Calculated properties

crystal, space group, case, functional, remark, result, measured
GeHfO4, Cmmm, -, mBJ, -, directionally averaged hole effective mass (harmonic mean) 1.931 m₀, -
CaSe₂, #139, "+3% strain along [001], no Poisson relaxation", r²SCAN+rVV10, -, lowest optical-branch frequency at the BZ center (negative for an imaginary mode) 40.84 cm-1, -
hexagonal GaN, -, "ε_biax = +1.5% in the (0001) plane, all other strains zero", GFN1-xTB (tight binding), without LO-TO splitting, top zone-centre optical mode 448 cm-1, "unstrained GaN (P63mc): highest zone-centre phonon = 692 cm⁻¹ (300 K, inelastic x-ray scattering)"
SnCO₄, #12, -, SevenNet-0 (machine-learned potential), -, lowest optical-branch frequency at the BZ center (negative for an imaginary mode) -198.2 cm-1, -
Ge7Si, C2/m, +0.5% biaxial strain in the (001) plane, SCAN, -, theoretical energy gap 0.36 eV, -
hexagonal La₂O₃, -, uniaxial [0001] strain of +1%, DFT-PBE, -, V/N 16.7 Å3/atom, unstrained La2O3 (Ia-3): volume = 18.62 Å³/atom (diffraction)
MnRu, #38, lattice fixed to that of MnNi, DFT (LDA), -, theoretical energy gap 0.00 eV, -
AlSb, F-43m, -, PBEsol+D3(BJ), -, theoretical Eg (direct) 1.740 eV, "smallest direct gap = 2.39 eV (zincblende, 0 K)"